DFT results

Calculations on Fe3Co4Pt3 [P3m1] with MACE-MPA-0 (machine-learned potential) yield a cell volume per atom of 13.1 Å3/atom.

With LDA (VWN), we obtain for cadmium monoxide (CdO) [Fm-3m] a density of states N(E) averaged over approximately EF ± 0.4 eV of 0.310 states/eV per atom.

Calculations on HfSc2Zn3 [P4/mmm] with PET-OMat-S (machine-learned potential) yield a cell volume per atom of 18.5 Å3/atom.

Calculations on SrCa2PbTe4 [P2/m] with HSE12s yield a theoretical E_gap of 2.61 eV.

Calculations on Mg2Al2MnS6 [C2/m] with r2SCAN meta-GGA yield a unit-cell parameter a of 6.132 Å, a unit-cell parameter b of 10.81 Å, a unit-cell parameter c of 6.281 Å, a mass per unit volume of 2.956 g cm⁻³, a ⟨dNN⟩ of 2.435 Å and a lattice angle β of the conventional cell of 109.2 deg.

With MACE-MPA-0 (machine-learned potential), we obtain for CaNaAuGeS4 [C2] ((010) biaxial strain, ε = -1.5%) a cell volume per atom of 23.9 Å3/atom.

With BEEF-vdW, we obtain for Gd2S3-type yttrium sesquioxide a theoretical Eg (direct) of 2.957 eV. In experiments on Y2O3 (bixbyite, Ia-3), the band gap is 5.5 eV.

With AM05, we obtain for Ti2SnN [P6_3/mmc] (remark: doubtful: it includes the strain energy of another functional's geometry) a formation energy from the elements of -1.30 eV atom⁻¹.

With HSE03, we obtain for UAsTe [I4/mmm] a maximum atom-resolved spin moment of 2.107 μB. Experiment gives it an ordered moment of 1.29 μB (for U, neutron diffraction).

Calculations on Ba3In2As2P2 [Cm] ((001) biaxial strain, ε = +1.5%) with evGW@r2SCAN yield a theoretical Eg (direct) of 1.202 eV.

Calculations on Nb2Fe2In [P4/mbm] with MACE-MPA-0 (machine-learned potential) yield a formation energy from the elements of -0.01 eV atom⁻¹.

Calculations on CaSb4 [P21/c] with HSE06 hybrid DFT yield a formation energy from the elements of -0.36 eV atom⁻¹.

With MACE-MPA-0 (machine-learned potential), we obtain for Ge2Si5C [P3m1] a formation energy from the elements of 0.24 eV atom⁻¹.

Calculations on CeCu2Sn2 [I4/mmm] with r2SCAN meta-GGA (remark: doubtful: the cells may be in different spin or electronic states, so their differences needn't come from the stated change) yield a formation energy from the elements of -0.43 eV atom⁻¹.

With M06-SX, we obtain for Hf3Te2Se [R32] a cell volume per atom of 21.6 Å3/atom.

Calculations on Ga3Sn2 [R-3m] with BLYP (remark: doubtful: it includes the strain energy of another functional's geometry) yield a formation energy from the elements of 0.22 eV atom⁻¹.